DFT results

Within r2SCAN, stannite Cu2CdSnSe4 (space group I-42m, No. 121) (+4.5% uniaxial strain along [001]) is found to have a cell parameter a of 5.753 Å, a lattice parameter c of 11.98 Å, a density ρ of 5.644 g/cm³, an average nearest-neighbour interatomic distance of 2.480 Å, a shortest Cd–X distance (X in the first shell) of 2.664 Å and a distance from cadmium to the furthest atom in its first coordination sphere of 2.664 Å. Experiment gives unstrained Cu2CdSnSe4 (stannite, I-42m) a = 5.831, c = 11.394 Å (300 K). Experiment gives unstrained Cu2CdSnSe4 (tetragonal, I-42m) a density of 5.78 g/cm³ (calculated from X-ray cell).

tetragonal SiSe2 (space group I-42d, No. 122) was studied in PET-OMAD-S (machine-learned potential), where its shear modulus (VRH average) equals 15.01 GPa, its aggregate Young's modulus Y (VRH) equals 36.30 GPa, its c11 equals 40.26 GPa, its c12 equals -2.00 GPa, its c13 equals 22.19 GPa and its c33 equals 42.19 GPa.

Within PBEsol, trigonal SiGe4C (space group P3m1, No. 156) is found to have a c33 of 206.1 GPa, a c44 of 52.74 GPa, a Poisson's ratio (Voigt–Reuss–Hill average) of 0.242, a Vickers hardness predicted by an empirical model of 8.237 GPa, an aggregate compressional wave velocity VP of 5.716 km s⁻¹ and a transverse sound velocity vt of the polycrystalline aggregate of 3.334 km s⁻¹.

Within PET-OMat-S (machine-learned potential), tetragonal Ag2CuSn (space group P4/mmm, No. 123) is found to have an incompressibility of 80 GPa.

Within PBEsol, triclinic LaYO4 (space group P1, No. 1) (+1.5% biaxial strain in the (010) plane) is found to have a total (electronic + ionic) dielectric constant of 15.9.

Within r2SCAN, trigonal CsTlZrF6 (space group P312, No. 149) is found to have a cell parameter a of 6.648 Å, a density ρ of 4.211 g/cm³ and an average nearest-neighbour interatomic distance of 2.216 Å.

cubic ZnSiF6 (space group Fm-3m, No. 225) was studied in r2SCAN, where its total (electronic + ionic) dielectric constant equals 5.2.

tetragonal LaOBr (space group P4/nmm, No. 129) (at 1.5 GPa) was studied in r2SCAN, where its atomic volume equals 21.1 Å³ per atom. Experiment gives LaOBr (P4/nmm) at ambient pressure a volume of 21.07 Å³/atom (diffraction).